Task: estimate the r²SCAN result for monoclinic strontium gallium oxide Sr5Ga6O14 in No. 14.
Answer: volumetric mass density 4.93 g/cm^3, ΔE vs. competing phases 4 meV atom⁻¹ and cohesive energy 5.19 eV atom⁻¹

Q: What does r2SCAN+rVV10 give for SnNbS2 in P63/mmc?
A: The volumetric mass density is 5.50 g/cm^3, the ΔE vs. competing phases is -20 meV atom⁻¹, the cohesive energy is 5.11 eV atom⁻¹ and the total density of states (TDOS) at EF is 0.27 per eV per atom.
In experiments on it, the density is 5.51 g/cm³ (X-ray density, X-ray powder diffraction).

Q: What does r²SCAN give for Ru3IrGaGe3 in R3?
A: The volume per atom is 14.3 Å³/atom.

Task: estimate the r²SCAN result for hexagonal intermetallic KMgBi in No. 194.
Answer: shear modulus of elasticity 15 GPa and tensile modulus 35 GPa

Q: What does r²SCAN give for tetragonal calcium manganese silicide CaMnSi in No. 129?
A: The volume per atom is 20.7 Å³/atom.
Measurements on it find a volume of 20.82 Å³/atom (diffraction).

Q: What does r²SCAN give for orthorhombic O5PTa in No. 62?
A: The formation energy per atom is -2.80 eV atom⁻¹.

Task: estimate the r²SCAN result for monoclinic praseodymium nitride PrN2 in No. 15.
Answer: formation energy per atom -0.87 eV atom⁻¹

Q: What does HSE06 give for orthorhombic B4GeO7 in No. 31?
A: The computed bandgap is 6.44 eV.